Calculated properties

crystal  symmetry  case  method  volume [Å³ per atom]  experiment
MoP  P-6m2  -0.75% biaxial strain in the (0001) plane  CHGNet 0.3.0 (machine-learned potential)  14.5  unstrained MoP (P-6m2): volume = 14.35 Å³/atom (diffraction)
silicon dioxide  P41212  at 4 gigapascals  vdW-DF  12.0  SiO2 (P41212) at ambient pressure: volume = 14.11 Å³/atom (10 K, diffraction)
ScGe2SbS5  P3m1  -  LDA  20.4  -
Pt3Sb2Se2  I213  -  PBE  21.7  -
YScInN3  Cmmm  -  PBEsol  12.8  -
BaSrZrTiO6  P42/mmc  -  r2SCAN  13.4  -
NbW  Pm-3m  -  LDA  16.2  -
Sc4AlN5  I4/mmm  at 7.5 GPa  PBEsol  10.4  -